DFT results

Formula; Symmetry; Case; Method; Theoretical bandgap energy [eV]; measured
trigonal ordered In0.5Ga0.5P; #156; +0.8% biaxial strain in the (0001) plane; HSE06@PBE; 1.3; "unstrained In0.5Ga0.5P (phase not stated): band gap 1.86 eV (lattice-matched to GaAs; varies with ordering)"
tetragonal KMgBi; #129; +1.5% shear strain between [100] and [001]; r2SCAN0; 1.9; unstrained KMgBi (P4/nmm): band gap 0.02 eV (single crystal, 5.2 K, scanning tunnelling spectroscopy)
CdI2-type hafnium disulphide; -; -3.6% biaxial strain in the (0001) plane; HSE06@PBE; 1.3; HfS2 (P-3m1): band gap 1.96 eV (n-type)
trigonal Ag2CoGeO4; #164; +2% biaxial strain in the (10-10) plane; PBE+D2; 0.0; -
PbGeO2; Pnma; -; r2SCAN+rVV10; 2.0; -
tetragonal La2ScAlO6; #87; -; BLYP; 3.7; -
rhombohedral Nb2CN; #166; -; r2SCAN+rVV10; 0.0; -
trigonal HfZrVO6; #156; -; DFT (PBE); 0.0; -
tetragonal K3TaO8; #121; -; SCAN; 3.8; -
orthorhombic ordered Hf0.5Zr0.5SnO4; #35; -; PBE0; 4.9; -
double perovskite cesium silver indium bromide; #225; at 6 GPa; PBE0; 1.8; Cs2AgInBr6 (Fm-3m) at ambient pressure: optical gap 2.36 eV (powder, diffuse reflectance)
orthorhombic Ba3ZrTi2O9; #38; -; DFT (PBEsol); 2.3; -
CsCl-type ScAg; -; -; revPBE; 0.0; -
orthorhombic FeCoF4; #65; -; PBEsol+U; 2.1; -
PbCdSeTe; R3m; +1.5% uniaxial strain along [11-20]; DFT (r2SCAN); 0.3; -
γ-germanium(IV) nitride; -; +2% uniaxial strain along [110], other dimensions held; hybrid DFT (HSE06); 2.8; -